MgSnN2O8 [C2/m]
functional: r²SCAN-L
mean electron effective mass: 0.47 electron masses

Al2CS [I-42d, tetragonal]
functional: DFT-HSE06
calculated band gap: 2.53 eV

TaSe5 [Cmcm, orthorhombic]
functional: r²SCAN+D3(BJ)
volume: 24.7 Å³ per atom

Hg2PbTe3 [P-3m1, trigonal], external pressure of 3 GPa
functional: DFT-PBEsol
volume: 27.6 Å³ per atom

Al3InAsSb3 [P3m1, trigonal]
functional: DFT (LDA)
calculated band gap: 0.16 eV

Pd4Ru3La2 [Fmmm, orthorhombic]
functional: DFT-r2SCAN
formation energy: -0.35 eV per atom

FeMnCsCl6 [P312, trigonal]
functional: MACE-MPA-0 (machine-learned potential)
remark: not the ground state
volume: 32.7 Å³ per atom

AuRhBa4 [C2/m, monoclinic]
functional: DFT-r2SCAN
bulk modulus: 13 GPa

6H-SiC [P63mc], started as P63mc (form 1)
functional: DFT-r2SCAN
volume: 10.3 Å³ per atom
measured: volume 10.36 Å³/atom (6-layer polytype, diffraction)

GaAlSSe2 [Cm, monoclinic], Cm site ordering, fraction of unlike pairs = 57%
functional: HSEsol
calculated band gap: 2.59 eV

MgBaSeSO8 [R3, rhombohedral], external pressure of 5 GPa
functional: DFT-HSE06
lattice constant a: 4.888 Å
lattice constant c: 21.55 Å
density: 4.476 g/cm³
mean distance to the nearest neighbour: 1.698 Å
shortest distance from Se to its first shell of neighbours: 1.630 Å
longest distance from Se to its first shell of neighbours: 1.643 Å

Pt2BaB2 [I4/mmm, tetragonal]
functional: WC
density of states within about 0.2 eV of the Fermi level: 0.301 states/eV per atom